First-principles data

1. CaRh3Ge2 [P6/mmm]: HSEsol volume 17 Å³/atom
2. Ti₄Rh₂Pt₂Cu₃AgAl₄ [I4̄2m, No. 121]: HSE06 volume 14 Å³/atom
3. In₂Te₃ [P1, No. 1]: r2SCAN+D3(BJ) (remark: doubtful) volume 34 Å³/atom [experiment: In2Te3 (F-43m): volume = 35.18 Å³/atom (diffraction)]
4. CaPb₂Br₆ [C2/m, No. 12]: r2SCAN+rVV10 volume 33 Å³/atom
5. Sr4Cu3AgZn2 [Cm]: MACE-MPA-0 (machine-learned potential) volume 26 Å³/atom
6. MgSc₄PtCu₂ [R3̄m, No. 166]: r2SCAN volume 19 Å³/atom
7. La₆NiSn₂ [Fm3̄m, No. 225]: r2SCAN+rVV10 volume 30 Å³/atom
8. Li2BaSrBi2 [P-3m1]: PBEsol volume 30 Å³/atom
9. CaH₂ [Fm3̄m, No. 225]: TM volume 13 Å³/atom [experiment: CaH2 (Pnma): volume = 12.25 Å³/atom (150 K, diffraction)]
10. Mg₂ScPd [F4̄3m, No. 216]: PBEsol volume 18 Å³/atom
11. GeIn₂Te₄ [C2/m, No. 12]: rev-vdW-DF2 volume 30 Å³/atom
12. BaY₃Ru [P6₃/mmc, No. 194]: PBEsol volume 32 Å³/atom
13. Zr₆RuTeSe [P6̄, No. 174]: r2SCAN volume 21 Å³/atom
14. NbWMo₂ [Immm, No. 71]: PET-OMAD-S (machine-learned potential) volume 16 Å³/atom
15. HfFeIrGa [F4̄3m, No. 216]: r2SCAN volume 15 Å³/atom
16. BaYPt₂P₂ [P3̄m1, No. 164]: MACE-MPA-0 (machine-learned potential) volume 22 Å³/atom
17. Ag₅ZnAs [P4/mmm, No. 123]: PBEsol (remark: doubtful: it relaxed to a cell whose proportions differ from the given one's by over 8%) volume 18 Å³/atom
18. CaLaAuZn [F4̄3m, No. 216]: PBEsol volume 24 Å³/atom
19. HfNbSnS6 [P312]: rev-vdW-DF2 volume 22 Å³/atom
20. La₃Ni₂N₃P₂ [I4/mmm, No. 139]: PET-OMat-S (machine-learned potential) volume 16 Å³/atom
21. Y₄Ni₆TlInGe₈ [I4̄2m, No. 121]: PBEsol volume 17 Å³/atom
22. HfZr₂AlC [Cmc2₁, No. 36]: PBEsol volume 17 Å³/atom
23. Y₂MnAsO₈ [I4̄m2, No. 119]: PBEsol volume 13 Å³/atom
24. RbSb₂Se₄ [P1̄, No. 2]: PET-OMat-S (machine-learned potential) volume 32 Å³/atom